As measured, SZn (16-layer polytype, P63mc) has a volume of 19.78 Å³/atom (diffraction). PBE gives 18R-SZn (R3m starting geometry (form 1)) a volume of 20 Å³/atom.
HSE06@PBE predicts that the indium gallium aluminum oxide InGa2AlO6 [Cm] ((001) in-plane biaxial strain of -1.6%) has a computed band gap of 4.2 eV.
PBEsol gives the potassium magnesium lutetium nitride KMgLuN2 [P-4m2] (under an applied pressure of 3 GPa) (remark: doubtful) a computed smallest direct gap of 2.119 eV.
PBEsol predicts that the lanthanum iridium germanide LaIr3Ge2 [P6/mmm] (under uniaxial strain of +1.5% in the [1-100] direction) has a lowest optical phonon at the zone centre (negative if imaginary) of 47.15 cm⁻¹.
WC gives cubic O3Re ((110) in-plane biaxial strain of +1.5%) (remark: without LO-TO splitting) a highest zone-center phonon of 733 cm-1.
SevenNet-0 (machine-learned potential) predicts that In5BN6 [P3m1] (remark: without LO-TO splitting) has a highest zone-center phonon of 1143 cm-1.
r2SCAN predicts that KMnO9P3 [P-6c2] has a magnetic moment of 0.0 μB/atom.
PBE gives FNa2Te2Y [Cmmm] a transverse speed of sound in a polycrystal of 2.207 km/s and an elastic Debye temperature of 238.4 K.
r2SCAN+rVV10 gives BaO2SV [Pmm2] (ferromagnetic) a magnetic moment of 0.2 μB/atom.
PBE gives the europium calcium manganese phosphide EuCaMn4P4 [P2/m] ((001) in-plane biaxial strain of -0.8%) a lattice constant a of 6.527 Å, a lattice constant b of 3.770 Å, a lattice constant c of 6.831 Å, a density of 5.292 g/cm³, a mean distance to the nearest neighbour of 2.400 Å and a shortest distance from Ca to its first shell of neighbours of 2.894 Å.
HSE06 gives Mg2CrMoO8 [Amm2] (-2.25% uniaxial strain along [100]) (remark: doubtful: the run may have ended in a false, metastable or unconverged electronic or spin state) a computed smallest direct gap of 3.866 eV.
GFN1-xTB (tight binding) predicts that Bi2SeTe [P3m1] has a bulk modulus of 63 GPa.
PBEsol gives O6Sb2W [Aea2] ((010) in-plane biaxial strain of +1.5%) a longest distance from Sb to its first shell of neighbours of 2.393 Å and a strain normal to the (010) plane of -2.242 %.
In experiments on CaMnO3 (Pnma), the formation enthalpy is -1238 kJ/mol (powder). LDA predicts that the calcium manganese oxide CaMnO3 [P63/mmc] (remark: not the ground state) has a formation energy of -2.6 eV/atom.
PBEsol predicts that the tantalum niobium nitride Ta5NbN6 [R3] (under an applied pressure of 6 GPa) has a volume of 13 Å³/atom.
PBE gives the indium gallium aluminum oxide In2GaAlO6 [P-6m2] (remark: without LO-TO splitting) a highest zone-center phonon of 693 cm-1.